Crystal & Symmetry & Case & Functional & Remark & Result & experiment \\
\hline
SrRu2Sn2 & I4/mmm & - & TM & - & volume 22 Å³ per atom & - \\
Sr2Ca2Bi2Se & I4/mmm & at 1 GPa & HSE06 & - & calculated smallest direct gap 0.973 eV; median energy of the optical transitions 3.141 eV & - \\
C9H4IN3S2 & P21/c & - & HSE06+D3 & - & density 2.106 g/cm³; mean distance to the nearest neighbour 1.302 Å; lattice constant a 4.841 Å; lattice constant b 21.04 Å; lattice constant c 10.72 Å; β of the conventional cell 94.14 ° & - \\
C20H10N2 & P-1 & - & r2SCAN+rVV10 & - & mean electron mass 3.02 electron masses & - \\
Na2ZnBr4 & Cmmm & - & HSEsol & - & calculated band gap 4.4 eV & - \\
Sn2Ge4SeTe5 & C2/m & - & PBEsol & - & energy of formation -0.2 eV per atom & - \\
Ba6SbP5 & P31m & - & r2SCAN+D3(BJ) & doubtful: it includes the strain energy of another functional's geometry & energy of formation -1.2 eV per atom & - \\
CaInAlSe4 & I-4 & under biaxial strain of +2% in the (100) plane & GLLB-SC & - & mean electron mass 0.35 electron masses & - \\
La3Pt2CuIn3 & P-62m & - & r2SCAN & - & volume 24 Å³ per atom & - \\
AuCd2AlTe4 & I-42m & - & r2SCAN & - & energy of formation -0.5 eV per atom & - \\
YPd5Se & P4/mmm & +3% uniaxial strain along [001], other dimensions held & HSE06 & - & calculated band gap 0.0 eV & - \\
Rb2KAs & P63/mmc & - & MACE-MPA-0 (machine-learned potential) & without LO-TO splitting & top optical phonon 125 cm⁻¹ & - \\
ScHfN & P-6m2 & at 10 GPa & SCAN+rVV10 & - & volume 14 Å³ per atom & - \\
NaLaTi2O6 & P4/mmm & +1% biaxial strain in the (100) plane & r2SCAN & doubtful & mean electron mass 0.67 electron masses & - \\
Cu2Fe5Pd & Imm2 & - & PBEsol & - & net moment 1.6 μB per atom & - \\
Sc3Ga2Al2N7 & R3m & - & DD-r2SCANH+SOC & - & calculated band gap 2.0 eV & - \\
Y3Au2Mg3 & P-62m & - & r2SCAN & - & density 6.124 g/cm³; mean distance to the nearest neighbour 3.039 Å; lattice constant a 7.855 Å; lattice constant c 3.723 Å; mean distance from the Mg site to its 12 nearest neighbours 3.352 Å & - \\
CaCoSb2 & P4/nmm & at 6 GPa & HSE06 & - & net moment 0.4 μB per atom & - \\
Sr2PbO4 (strontium orthoplumbate) & I4/mmm & - & revTPSS & - & volume 17 Å³ per atom & Sr2PbO4 (Pbam): volume = 15.47 Å³/atom (diffraction) \\
BiCl3 (bismuth chloride) & Pmmn & - & DSH & - & calculated band gap 5.1 eV & - \\
ReTi2S2Se4 & P3m1 & - & SOGGA & - & calculated band gap 0.0 eV & - \\
SrTiAs2O8 & C2/c & - & r2SCAN & - & density 4.079 g/cm³; mean distance to the nearest neighbour 1.784 Å; lattice constant a 16.70 Å; lattice constant b 5.444 Å; lattice constant c 8.299 Å; β of the conventional cell 116.9 ° & - \\
Co2Al & P63/mmc & - & BEEF-vdW & - & volume 12 Å³ per atom & - \\
MoPt3S8 & C2/m & at the lattice parameters of MoPt3Se8 & r2SCAN+rVV10 & doubtful: the average over energy may be far from the value at the Fermi level itself, and can even change the other way & density of states within about 0.4 eV of the Fermi level 0.318 states/eV per atom & - \\